With r²SCAN, we obtain for Mo$_{11}$NiSi$_{24}$(1 $\bar{1}$ 0) surface [No. 1] (no spin) a surface energy per unit area of 1.78 J/m^2.

Calculations on ZrZn$_{16}$Ge$_{15}$As$_8$P$_{24}$(1 1 0) surface [No. 1] with r²SCAN yield a surface energy per unit area of 0.86 J/m^2.

With r²SCAN, we obtain for Pb$_2$TmSbO$_6$(1 1 2) surface [No. 15] a surface energy per unit area of 1.06 J/m^2.

Calculations on SrAg$_6$O$_4$ [No. 52] with HSE06 yield a calculated E$_g$ of 1.97 eV.

With r2SCANh, we obtain for ordered Al$_2$GeSe$_{0.0625}$S$_{0.9375}$ [No. 81] a calculated E$_g$ of 1.92 eV.

Calculations on Bi$_2$Ge$_2$S$_5$ [No. 164] with G0W0 with spin-orbit coupling yield a calculated E$_g$ of 0.74 eV.

Calculations on Pb$_{16}$CrTi$_{15}$O$_{48}$ [No. 225] with PBEsol yield a net magnetic moment μ of 0.03 μ_B/atom.

Calculations on Heusler Co$_2$FeSi(1 1 0) surface with PET-MAD, on structures that it relaxed and DFT didn't (remark: on (110)) yield a dissociative adsorption barrier of gas-phase H$_2$ (MLIP, on MLIP-relaxed structures) of 0.00 eV.

Calculations on Pt$_5$In [No. 65] with BEEF-vdW yield a net magnetic moment μ of 0.00 μ_B/atom.

Calculations on CoSn(10$\bar{1}$0) surface [No. 191] with r²SCAN yield a vacuum work function of 4.32 eV.

With r2SCAN+rVV10, we obtain for alpha-SnS [Pnma] a net magnetic moment μ of 0.00 μ_B/atom.

With HSE06, we obtain for Hg$_2$WO$_4$ (mercurous tungstate) [No. 15] a net magnetic moment μ of 0.00 μ_B/atom.

With r²SCAN, we obtain for MnGa(11$\bar{2}$0) surface [No. 166] (remark: on (11−20), N next to Mn, H to Ga and Mn) a DFT-r2SCAN energy of side-by-side NH$_3$ dissociation products of -1.04 eV.

Calculations on delafossite silver indium oxide [No. 166] with HSE06 with spin-orbit coupling where it matters, over all directions yield an electron effective mass of 0.33 m_e.

With r²SCAN, we obtain for SrTm$_2$O$_4$ [No. 62] a cell volume per atom of 14.0 Å^3/atom. Experimentally, it has a volume of 14.26 Å³/atom (diffraction).

Calculations on Ca$_3$Ag$_5$ [No. 189] with r²SCAN yield a bulk elastic modulus of 49 GPa.